With MACE-MPA-0 (machine-learned potential), we obtain for InAl$_3$Sb$_3$As (P3m1) a volume of 29.6 Å³/atom.
Calculations on AgAuCu$_4$ (C2/m) with PBEsol yield a volume of 13.4 Å³/atom.
Calculations on MgCuAgI$_4$ (C2) with PBEsol yield a volume of 33.6 Å³/atom.
Calculations on thortveitite-type scandium disilicate (under 10 GPa) with rigid-ion Morse (force field) yield a volume of 11.1 Å³/atom. As measured, Sc2Si2O7 (C2/m) at ambient pressure has a volume of 11.47 Å³/atom (diffraction).
Calculations on LaZrAgN (Cmcm) with PET-MAD-S 1.6 (machine-learned potential) yield a volume of 19.8 Å³/atom.
Calculations on Sc2B3N5 (I-4m2) with MACE-MPA-0 (machine-learned potential) yield a volume of 8.8 Å³/atom.
With PET-OMat-S (machine-learned potential), we obtain for Sc$_3$NiZn$_2$ (P4/mmm) a volume of 17.8 Å³/atom.
Calculations on Na$_2$CuF$_4$ (P2$_1$/c) with PBEsol yield a volume of 12.3 Å³/atom. Experiment gives it a volume of 12.26 Å³/atom (diffraction).
Calculations on Ag$_{12}$CuAu (Cmmm) ([100] axis strained uniaxially by +1%) with GFN1-xTB (tight binding) yield a volume of 18.6 Å³/atom.
Calculations on Si4GeSn3 (P3m1) with r2SCAN yield a volume of 25.7 Å³/atom.
With r2SCAN, we obtain for La$_2$RhIn$_8$ (P4/mmm) a volume of 25.3 Å³/atom. As measured, La2RhIn8 (P4/mmm) has a volume of 24.77 Å³/atom (293 K, diffraction).
Calculations on Rh2O3(III)-type indium oxide with PBEsol yield a volume of 12.5 Å³/atom. Experiment gives In2O3 (R-3c) a volume of 12.61 Å³/atom (diffraction).
Calculations on Ca$_3$Al$_3$Ge$_2$NbO$_{14}$ (P321) with MACE-MPA-0 (machine-learned potential) yield a volume of 12.7 Å³/atom.
Calculations on RuFeP$_4$ (P2/m) (+2% equibiaxial strain in (001)) with rMS-RPBEl yield a volume of 14.0 Å³/atom.
With vdW-DF2, we obtain for Ga$_3$Al$_5$N$_7$As (P3m1) a volume of 13.5 Å³/atom.
With HSE06+D3, we obtain for SnGeSSe$_3$ (P2$_1$/m) a volume of 24.3 Å³/atom.
With r2SCAN, we obtain for LiLa$_2$AuO$_2$Te$_2$ (P$\bar{4}$m2) a volume of 21.7 Å³/atom.
Calculations on AgCu$_8$ (P$\bar{3}$1m) ([1$\bar{1}$00] axis strained uniaxially by -0.5%) with EAM (force field) yield a volume of 12.5 Å³/atom.
Calculations on GaAs5Se6Te3 (P3m1) (-3% biaxial strain in the (0001) plane) with r²SCAN+D3(BJ) yield a volume of 23.5 Å³/atom.
Calculations on Zr$_2$Ti$_2$MoC$_4$ (Cm) (-3% equibiaxial strain in (001)) with PET-MAD-S 1.6 (machine-learned potential) yield a volume of 11.9 Å³/atom.
With PBEsol, we obtain for Pb$_3$Sn$_2$SeTe$_4$ (Cm) (remark: doubtful: it relaxed to a cell whose proportions differ from the given one's by over 8%) a volume of 31.4 Å³/atom.
With PBEsol, we obtain for MgO (magnesium oxide) (I4/m) a volume of 14.1 Å³/atom. When MgO (Fm-3m) is measured, the volume is 9.34 Å³/atom (296 K, diffraction).
With PBEsol, we obtain for HfV$_3$Mo$_2$Ge$_4$ (Amm2) a volume of 15.0 Å³/atom.
Calculations on rock-salt YSe (Fm-3m) (at 3 GPa) with PBEsol yield a volume of 22.3 Å³/atom. In experiments on YSe (Fm-3m) at ambient pressure, the volume is 23.76 Å³/atom (diffraction).
With PBEsol, we obtain for La2Pd4As3Sb (P-4m2) a volume of 19.9 Å³/atom.
With PET-OMat-S (machine-learned potential), we obtain for Cu2SiSTe2 (I4mm) a volume of 21.2 Å³/atom.
Calculations on K$_2$MoOCl$_5$ (potassium oxopentachloromolybdate(V)) (I4mm) ([100] axis strained uniaxially by -3%) with PBEsol yield a volume of 24.7 Å³/atom. Experimentally, unstrained K2MoOCl5 (Pnma) has a volume of 25.21 Å³/atom (diffraction).
Calculations on H3GaNF3 (Aem2) (+0.75% biaxial strain in the (010) plane) with PET-OMat-S+D3(BJ) (machine-learned potential) yield a volume of 9.3 Å³/atom. Experimentally, unstrained H3GaNF3 (Aem2) has a volume of 9.14 Å³/atom (diffraction).
Calculations on Au$_5$Al$_2$ (I4/mmm) (under 2.5 GPa) with r2SCAN yield a volume of 16.3 Å³/atom.
Calculations on CsRbPdGe2 (P-6m2) with PET-OMat-S (machine-learned potential) yield a volume of 45.5 Å³/atom.
With AM05, we obtain for YGaH6 (Fm-3m) a volume of 14.5 Å³/atom.
With rev-vdW-DF2, we obtain for Nb$_2$MoWSe$_8$ (Pm) (-1% equibiaxial strain in (001)) a volume of 20.7 Å³/atom.